Computed values

crystal, space group, system, method, remark, result, expt.
HgBe2Se3, Fdd2, -, "r2SCAN+rVV10, averaged at 300 K", -, ⟨m_h*⟩ 0.69 m₀, -
triclinic Cu₅Cr₂O₁₀, P-1, -, r2SCAN+U, -, net magnetization 0.00 μB/atom, -
orthorhombic HfGeTe₃, Pnma, -, DFT-HSE06, -, calculated energy gap 0.59 eV, -
trigonal LiNb₂Te₄, P3m1, -, optB86b-vdW, -, net magnetization 0.00 μB/atom, -
orthorhombic CaIrSn₂, Cmcm, (0 1 0) surface plane, DFT-r2SCAN, -, workfunction 3.02 eV, -
rhombohedral In₃AlO₆, R-3, -, DFT-r2SCAN, -, K_0 181 GPa, -
Y3Mg, P63/mmc, (20-21) surface, DFT-r2SCAN, -, specific surface energy 0.96 J m⁻², -
orthorhombic Zr₄GaN₂, Cmcm, (0 2 3) surface plane, DFT-r2SCAN, -, workfunction 3.38 eV, -
wurtzite GaN, P6₃mc, -, DFT-r2SCAN, -, formation energy from the elements -0.65 eV atom⁻¹, formation enthalpy -130 kJ/mol (a quantity whose measured values have been debated)
tetragonal Th₃Ge₂, P4/mbm, (3 1 0) surface plane, DFT-r2SCAN, -, specific surface energy 1.34 J m⁻², -
tetragonal In₄SnSe₈, P-4, -, r2SCAN+rVV10, -, formation energy from the elements -0.59 eV atom⁻¹, -
AlSe, R3m, -, DD-RSH-CAM with spin-orbit coupling, -, calculated E_g^dir − E_g (DD-RSH-CAM) 1.05 eV, -
InGa3Al8P12, P1, -, B3LYP, -, calculated energy gap 2.98 eV, -
Mg2SnS4, Pnma, -, r2SCAN+rVV10, -, mean atomic volume 21.6 Å³/atom, -
tetragonal Ta₂Si, I4/mcm, (1 0 1) surface plane, DFT-r2SCAN, -, specific surface energy 2.78 J m⁻², -
monoclinic WO₃, P2₁/c, Li interstitial (Liᵢ), "the study of a defect (r2SCAN, against HSE06's band edges)", -, defect formation energy at mid-gap under the most favorable growth conditions -1.15 eV; interstitial formation energy at mid-gap (elemental reference) -3.87 eV, -
trigonal Mg₂Ga₂SeS₄, P3m1, (01-11) surface plane, r2SCAN+rVV10, -, specific surface energy 0.66 J m⁻², -
InS, I4/mmm, interstitial Tl, the study of a defect in DD-RSH-CAM (with r2SCAN's lattice and size correction), -, deepest defect level from the nearest band edge (DD-RSH-CAM) 0.26 eV, -
TiNbB3, Cmcm, (131) surface, DFT-r2SCAN, -, workfunction 4.32 eV, -
monoclinic Ti₃O₅, C2/m, -, r2SCAN+U, the crystal is unstable, energy cost of O₂ loss 7.66 eV per molecule, -
NaErP2S6, P-31c, -, r2SCAN+rVV10, -, modulus of elasticity in shear 16 GPa; Young's modulus E 40 GPa, -
rhombohedral Sn₅Te₆, R-3m, neutral vacancy on the Te sublattice (V_Te), r2SCAN+rVV10, -, M_tot(with vacancy) − M_tot(pristine) 0.00 Bohr magnetons, -
η-Ti₄Zn₂N, -, -, DFT-r2SCAN, -, modulus of elasticity in shear 72 GPa; Young's modulus E 186 GPa, -
Hf5ZrN6, P3m1, -, DFT-r2SCAN, -, modulus of elasticity in shear 170 GPa; Young's modulus E 421 GPa, -